* beta-TaON (P21/c): DFT (r2SCAN) energy of formation -2.18 eV/atom
* Pd12P2H5 (Pmm2): DFT (r2SCAN) energy of formation -0.25 eV/atom
* Hf3S6Y (C2/m): r2SCAN+rVV10 energy of formation -1.94 eV/atom
* Dy2O3 (P-3m1): DFT (r2SCAN) energy of formation -3.86 eV/atom; vs experiment: Dy2O3 (α cubic, Ia-3): formation enthalpy -1866 kJ/mol
* As2BiHg2K2Na2SbSr2 (Pm): DFT (r2SCAN) energy of formation -0.74 eV/atom
* Hg2O8Si3 (P2_1/c): DFT (r2SCAN) energy of formation -2.17 eV/atom
* AsBi3Ga3In (R3m): DFT (r2SCAN) energy of formation -0.09 eV/atom
* Al2Ba3O8Th (Pc): DFT (r2SCAN) energy of formation -3.36 eV/atom
* NiSc (Pm-3m): r2SCAN+rVV10 energy of formation -0.46 eV/atom; vs experiment: formation enthalpy -89.4 kJ/mol (powder, direct synthesis calorimetry)
* AlO4Sb (P2/c): hybrid DFT (HSE06) energy of formation -2.13 eV/atom
* Li5MgPd3GeSb2 (Imm2): r2SCAN+rVV10 energy of formation -0.63 eV/atom
* NiPd2Ga2Al (P212121), no spin: DFT (r2SCAN) energy of formation -0.63 eV/atom
* Mn4NiO5 (R-3m): r2SCAN+U energy of formation -1.82 eV/atom
* In3Se4 (C2/m): r2SCAN+rVV10 energy of formation -0.66 eV/atom
* Ti2GaN (P63/mmc): DFT (r2SCAN) energy of formation -1.33 eV/atom
* CaO4V2 (P-1): r2SCAN+U energy of formation -2.78 eV/atom
* F3Mn3N (Pm-3m): r2SCAN+U energy of formation -1.96 eV/atom
* Be3MgTe4 (P-43m): r2SCAN+rVV10 energy of formation -0.53 eV/atom
* PbSb2Te (R3m): r2SCAN+rVV10 energy of formation -0.17 eV/atom
* Al2Nb5Ni (I4/mcm): DFT-PBEsol energy of formation -0.22 eV/atom
* Cu2InMoO4 (R-3m): r2SCAN+U energy of formation -1.41 eV/atom
* Na4OPd2 (P4/nmm): DFT (r2SCAN) energy of formation -0.57 eV/atom
* Cu2InS4Sb (Cm): r2SCAN+rVV10 energy of formation -0.45 eV/atom
* ZrRh2Cd (Fm-3m): hybrid DFT (HSE06) energy of formation -0.84 eV/atom